Calculated properties

According to DFT (PBE), hexagonal TmMn6Ge6 (P6/mmm, #191) has a lattice constant a of 5.173 Å and a c-axis lattice parameter of 8.110 Å. In experiments on it, a = 5.207, c = 8.143 Å (diffraction).
According to PBE+U, monoclinic AgCoHf2F11 (C2/m, #12) has a lattice constant a of 9.271 Å, a cell length b of 6.932 Å, a c-axis lattice parameter of 7.773 Å and a cell angle beta (conventional cell) of 115.2 deg.
At the DFT (PBEsol) level, tetragonal MgYLuO4 (I4mm, #107) shows a lattice constant a of 3.733 Å, a c-axis lattice parameter of 11.54 Å, a density ρ of 7.272 g/cm^3 and an average distance from each atom to its closest neighbor of 1.998 Å.
According to DFT (PBEsol), tetragonal TaAs (I4_1md, #109) (+1.6% isotropic strain within the (001) plane) has a lattice constant a of 3.487 Å, a c-axis lattice parameter of 11.42 Å, a density ρ of 12.24 g/cm^3, an average distance from each atom to its closest neighbor of 2.606 Å, a minimum first-shell distance around As of 2.606 Å and a first-shell As bond distance (max.) of 2.632 Å. Experiment gives unstrained TaAs (body-centered tetragonal, I41md) a = 3.435, c = 11.641 Å.
At the DFT (PBE) level, hexagonal Sc4GeAlC2 (P-6m2, #187) (+1.5% [0001] uniaxial strain) shows a lattice constant a of 3.296 Å, a c-axis lattice parameter of 14.78 Å, a density ρ of 3.624 g/cm^3, an average distance from each atom to its closest neighbor of 2.481 Å, a minimum first-shell distance around Sc of 2.274 Å and a first-shell Sc bond distance (max.) of 2.275 Å.
According to r2SCAN+D3(BJ), tetragonal Sn5MgO6 (P4mm, #99) (at 8 GPa) has a lattice constant a of 3.746 Å, a c-axis lattice parameter of 12.60 Å, a density ρ of 6.704 g/cm^3, an average distance from each atom to its closest neighbor of 2.122 Å, a minimum first-shell distance around Mg of 1.932 Å and a first-shell Mg bond distance (max.) of 1.932 Å.
At the DFT (PBE) level, trigonal BiNb2AsS4 (P-3m1, #164) shows a lattice constant a of 3.354 Å, a c-axis lattice parameter of 17.06 Å, a density ρ of 5.975 g/cm^3 and an average distance from each atom to its closest neighbor of 2.538 Å.
According to DFT (PBEsol), tetragonal AgBiO2 (P4mm, #99) has a lattice constant a of 4.037 Å, a c-axis lattice parameter of 3.664 Å, a density ρ of 9.703 g/cm^3, an average distance from each atom to its closest neighbor of 2.272 Å and a shortest Bi–X distance (X any atom) of 2.261 Å.
According to DFT (PBE), tetragonal LiZnBiS4 (I-4, #82) (at 0.5 GPa) has a lattice constant a of 5.712 Å, a c-axis lattice parameter of 10.56 Å, a density ρ of 3.948 g/cm^3, an average distance from each atom to its closest neighbor of 2.379 Å and a mean Bi-site bond distance (CN = 4) of 2.497 Å.
At the DFT (PBE) level, 2H-CuInO2 (P63/mmc) shows a lattice constant a of 3.360 Å, a c-axis lattice parameter of 11.68 Å, a density ρ of 6.117 g/cm^3, an average distance from each atom to its closest neighbor of 1.942 Å, a minimum first-shell distance around O of 1.852 Å and a first-shell O bond distance (max.) of 1.852 Å.
At the DFT (PBE) level, high-temperature hexagonal CsCuCl3 (P6_3/mmc, #194) (at 1 GPa) shows a lattice constant a of 7.176 Å, a c-axis lattice parameter of 5.959 Å, a density ρ of 3.785 g/cm^3, an average distance from each atom to its closest neighbor of 2.675 Å, a minimum first-shell distance around Cl of 2.447 Å and a first-shell Cl bond distance (max.) of 2.447 Å. Experimentally, CsCuCl3 (α, P63/mmc) at ambient pressure has a = 7.229, c = 6.149 Å (single crystal, 470 K, X-ray diffraction).
At the DFT (PBEsol) level, monoclinic FeAl2B6 (C2/m, #12) shows a lattice constant a of 8.115 Å, a cell length b of 2.968 Å, a c-axis lattice parameter of 6.105 Å, a density ρ of 3.973 g/cm^3, an average distance from each atom to its closest neighbor of 1.908 Å and a cell angle beta (conventional cell) of 96.82 deg.
According to DFT (PBEsol), rhombohedral Ga2NP (R3m, #160) has a lattice constant a of 3.510 Å, a c-axis lattice parameter of 17.48 Å, a density ρ of 4.926 g/cm^3 and an average distance from each atom to its closest neighbor of 2.064 Å.
At the r2SCAN meta-GGA level, monoclinic Ag3SnP7 (P2_1/m, #11) shows a lattice constant a of 6.378 Å, a cell length b of 11.13 Å, a c-axis lattice parameter of 6.531 Å, a density ρ of 4.971 g/cm^3, an average distance from each atom to its closest neighbor of 2.310 Å and a cell angle beta (conventional cell) of 108.3 deg. In the lab, it shows a = 6.36, b = 11.071, c = 6.518 Å (diffraction structure determination, on the paper's own axes).
According to DFT (PBE), tetragonal ErNi4B4 (P4_2/n, #86) has a lattice constant a of 7.022 Å and a c-axis lattice parameter of 3.802 Å.
According to DFT (PBEsol), rhombohedral Li4TaCo3O8 (R-3m, #166) (-4.5% [0001] uniaxial strain) has a lattice constant a of 5.880 Å, a c-axis lattice parameter of 14.01 Å, a density ρ of 6.096 g/cm^3, an average distance from each atom to its closest neighbor of 2.012 Å, a minimum first-shell distance around Li of 2.038 Å and a first-shell Li bond distance (max.) of 2.133 Å.